Calculated properties

Q: What does PBE+D3(BJ) give for w-BN [P63mc]?
A: The average volume per atom is 5.9 Å³/atom.
Measurements on BN (F-43m) find a volume of 5.91 Å³/atom (diffraction).

Q: What does rev-vdW-DF2 give for MoSeTe [P-6m2]?
A: The average volume per atom is 22.8 Å³/atom.

Q: What does r²SCAN+rVV10 give for TaW3Te8 [Imm2]?
A: The average volume per atom is 26.1 Å³/atom.

Task: estimate the PBEsol result for rutile-type manganese(II) fluoride.
Answer: average volume per atom 13.1 Å³/atom
In the lab, MnF2 (P42/mnm) shows a volume of 13.11 Å³/atom (diffraction).

Task: estimate the r²SCAN+rVV10 result for 2H-lead(II) iodide [P-3m1] ((0001)-plane biaxial strain: +3%).
Answer: average volume per atom 43.9 Å³/atom
In the lab, unstrained PbI2 (P-3m1) shows a volume of 41.79 Å³/atom (diffraction).

Task: estimate the GFN1-xTB (tight binding) result for Al4PAs2Sb [Pmm2].
Answer: average volume per atom 22.3 Å³/atom

Q: What does MEAM (force field) give for Fe3Co [Cmmm] (ε_[001] = -1.5%, uniaxial)?
A: The average volume per atom is 11.5 Å³/atom.

Task: estimate the PBE result for Zr8CN7 [C2/m] (+3.6% uniaxial strain along [100]).
Answer: average volume per atom 12.5 Å³/atom

Task: estimate the PBE result for HfNb2C3 [C2/m] (C2/m-ordered, unlike-pair fraction 44%).
Answer: average volume per atom 11.6 Å³/atom

Task: estimate the SevenNet-0+D3(BJ) (machine-learned potential) result for Hf2ZrTiO8 [P2/m] (+1% uniaxial strain along [001]).
Answer: average volume per atom 12.2 Å³/atom

Q: What does PET-MAD-S 1.6 (machine-learned potential) give for Nb2Mo2CP3 [P3m1]?
A: The average volume per atom is 14.0 Å³/atom.

Q: What does r²SCAN give for NiW [P4/mmm]?
A: The average volume per atom is 13.0 Å³/atom.